Simulation summary

We ran LDA on CoNiZr (Cmcm, no. 63) and found that its density of electronic states g(E) within roughly 0.2 eV on either side of the Fermi level is 0.891 states/eV per atom.
We ran WC on Cd6FNSi2 (Fm-3m, no. 225) and found that its density of electronic states g(E) within roughly 0.2 eV on either side of the Fermi level is 0.373 states/eV per atom.
When HfSe2Te2Ti (P3m1, no. 156) (at 1.5 GPa) is calculated with PBEsol+DMFT, the largest local d moment surviving at long times in the paramagnet is 0.069 μ_B, the largest instantaneous d-shell moment m_inst is 1.503 μ_B and the quasi-particle mass in units of the bare band mass is 1.112.
When As2In7N3Sb2 (P1, no. 1) is calculated with PET-MAD-S 1.6 (machine-learned potential), the ΔHf is -0.06 eV/atom.
We ran EAM (force field) on Ti5Co6Cu (Immm) (remark: doubtful: it relaxed to a cell whose proportions differ from the given one's by over 8%) and found that its GH is 41.62 GPa, its E_VRH is 113.7 GPa, its Poisson's ratio νH in the Hill approximation is 0.366, its longitudinal wave speed cL in a polycrystal is 5.454 km s⁻¹, its aggregate shear-wave velocity VS is 2.510 km s⁻¹ and its elastic Debye temperature θD is 351.4 K.
We ran HSE03 on hexagonal ditungsten trinitride (at 6 GPa) and found that its calculated bandgap is 0.00 eV.
When CuMnO2 (P-1) is calculated with HSE06, the maximum spin magnetic moment on a single atom is 3.290 μ_B. Measurements on it find an ordered moment of 3.03 μB (triclinic low-temperature crednerite (C-1 setting), for Mn, 4 K, neutron powder diffraction).
When Ti2Ir2Co2ZnGa (P-4m2) is calculated with PBEsol, the magnetic moment per atom is 0.13 Bohr magnetons per atom.
We ran PBEsol on CdMg2O4Zn (Pm, no. 6) (+1.6% uniaxial strain along [100], other dimensions held) (remark: without LO-TO splitting) and found that its highest-frequency Γ mode without LO–TO splitting is 572 cm⁻¹.
We ran OFR2 on PtAgCuAl5 (P3m1) and found that its density of electronic states g(E) within roughly 0.2 eV on either side of the Fermi level is 0.253 states/eV per atom.
When Al5PtCo2 (I4/mmm) is calculated with EAM (force field) (remark: doubtful: it relaxed to a cell whose proportions differ from the given one's by over 8%), the GH is 48.11 GPa, the E_VRH is 129.4 GPa, the elastic constant C11 is 185.8 GPa, the elastic constant C12 is 117.0 GPa, the elastic constant C13 is 118.2 GPa and the elastic constant C33 is 173.7 GPa.
We ran PBEsol on titanium(II) telluride (Cmcm, no. 63) and found that its calculated density is 7.142 g/cm^3, its mean NN distance is 2.759 Å, its cell length a is 3.609 Å, its lattice constant b is 6.255 Å, its c is 7.228 Å and its mean bond length between the Ti site and its 8 nearest neighbours is 2.971 Å.